According to RPBE, an ultrathin sheet of nickel oxide NiO (+2.4% in-plane uniaxial strain perpendicular to the shortest lattice vector, other dimensions fixed) has a vacuum work function of 4.47 eV.
According to EAM (force field), monoclinic AgCu4 intermetallic in C2/m (biaxially strained by +1% in the (100) plane) has a cell volume per atom of 13.1 Å³ per atom.
At the SCAN level, cubic bismuth gallium bromide Bi3GaBr3 in Pm-3m shows a DOS near EF (about ±0.2 eV) of 0.441 states/eV per atom.
At the DFT (PBE) level, NbN in I41md shows a lowest q = 0 optical phonon frequency ν_opt (minus sign if imaginary) of 215.3 cm⁻¹.
In the lab, MoN (phase not stated) shows a formation enthalpy of -70 kJ/mol. At the DFT (PBE) level, hexagonal molybdenum nitride MoN in P63/mmc (remark: doubtful: it includes the strain energy of another functional's geometry) shows a formation energy per atom of -0.41 eV per atom.
At the DFT (r2SCAN) level, trigonal Sr3O2S in P-3m1 shows a conduction-band effective mass of 0.47 m₀.
According to DFT (PBEsol), Ga2AlPAs2 in C2 (+1.5% biaxial strain in the (001) plane) has a cell volume per atom of 22.2 Å³ per atom.
According to PBE+D3(BJ), tetragonal ordered InP0.2As0.8 in I-4 (remark: without LO-TO splitting) has a highest optical phonon frequency at Γ of 304 cm⁻¹.
At the DFT (PBE) level, orthorhombic zirconium tungsten molybdenum silicide ZrWMo2Si4 in Pmm2 shows a DOS near EF (about ±0.2 eV) of 0.473 states/eV per atom.
According to rigid-ion Morse (force field), MgAl2O4 in Imma (+2.4% biaxial strain in the (010) plane, other dimensions held) has a strain-induced change in total energy of 16.59 meV per atom and an avg. in-plane stress (+ = tension) of 11.51 GPa.
According to PET-OMat-S (machine-learned potential), W3Mo3Co7 in R3m has a cell volume per atom of 12.7 Å³ per atom.
According to DFT (PBEsol), SrSnO2 in P21/m has a unit cell dimension a of 5.454 Å, a unit cell dimension b of 4.312 Å, a lattice parameter c of 7.301 Å, a ρ of 4.870 g cm⁻³, an avg. NN distance rNN of 2.148 Å and a cell angle beta (conventional cell) of 108.8 degrees.
At the DFT (PBEsol) level, orthorhombic magnesium aluminum zirconium oxide MgAl2ZrO6 in Pmma (Pmma ordered phase, 67% dissimilar pairs) shows a cell volume per atom of 9.5 Å³ per atom.
Measurements on unstrained KAlSiO4 (P63) find a volume of 14.35 Å³/atom (diffraction). At the PET-OMat-S (machine-learned potential) level, kalsilite (KAlSiO4) in P63 (biaxially strained by -1% in the (0001) plane) shows a cell volume per atom of 14.7 Å³ per atom.
According to DFT (PBEsol), tetragonal La2S2Te in I4/mmm (at p = 4 GPa) (remark: doubtful) has a static dielectric constant of 28.6.
At the DFT (PBE) level, an ultrathin sheet of BiScSTe2 (remark: doubtful) shows an E_vac − E_VBM of 5.86 eV.
As measured, unstrained MgO (Fm-3m) has a band gap of 7.8 eV (direct). According to GW (G₀W₀@PBE), periclase (MgO) (uniaxially strained by +1.5% along [111]) has a computed energy gap of 6.67 eV.
According to DFT (r2SCAN), CSi3 in C2/m has an average nearest-neighbor distance at the 4-coordinate C site of 1.893 Å.
According to DFT (PBEsol), orthorhombic TiSeS in Imma has a DOS near EF (about ±0.4 eV) of 0.269 states/eV per atom.
At the DFT (PBEsol) level, orthorhombic ordered Sn0.5Ge0.5Se2 in Cmmm shows a formation energy per atom of -0.04 eV per atom.
At the DFT (r2SCAN) level, Ag2TlVO4 in Pmn21 shows a max. atomic spin moment ms of 0.000 Bohr magnetons.
At the MACE-MPA-0 (machine-learned potential) level, monoclinic potassium iron selenide KFeSe2 in C2/c (remark: doubtful: it relaxed to a cell whose proportions differ from the given one's by over 8%) shows a formation energy per atom of -0.66 eV per atom.
At the DFT-LDA level, an ultrathin sheet of hafnium tin selenide HfSnSe4 (uniaxially strained by -1% along a shortest lattice vector) shows a DOS near EF (about ±0.2 eV) of 0.204 states/eV per atom.
According to DFT (PBE), orthorhombic CaCO3 in Pnma (biaxially strained by -1% in the (010) plane) has a conduction-band effective mass of 1.40 m₀.
According to AM05, LiInO2 in I41/amd (+1.2% biaxial strain in the (001) plane) has a computed direct gap Eg,dir of 2.234 eV.
According to revTPSS, orthorhombic tungsten vanadium carbide WVC2 in Pmm2 (biaxially strained by +3% in the (001) plane) has a DOS near EF (about ±0.2 eV) of 0.728 states/eV per atom and an avg. Fermi velocity vF of 3.073 10⁵ m/s.
According to DFT (r2SCAN), tetragonal tantalum tungsten chromium nitride Ta2WCrN2 in P4mm has a DOS near EF (about ±0.2 eV) of 0.268 states/eV per atom.
At the vdW-DF-C09 level, P-AuBr shows a directionally averaged hole effective mass (harmonic mean) of 0.718 m₀.
At the DFT (PBEsol) level, layered α-LiAlO2 (biaxially strained by -2.4% in the (0001) plane) shows a strain-induced change in total energy of 15.81 meV per atom and an avg. in-plane stress (+ = tension) of -13.17 GPa.
At the SevenNet-l3i5 (machine-learned potential) level, CoAgCu2 in R3m shows a lowest q = 0 optical phonon frequency ν_opt (minus sign if imaginary) of 52.44 cm⁻¹.
At the DFT (PBE) level, tetragonal barium telluride BaTe3 in P-421m (remark: without LO-TO splitting) shows a highest optical phonon frequency at Γ of 149 cm⁻¹.
According to DFT (PBE), cubic NbV intermetallic in Pm-3m (remark: without LO-TO splitting) has a highest optical phonon frequency at Γ of 238 cm⁻¹.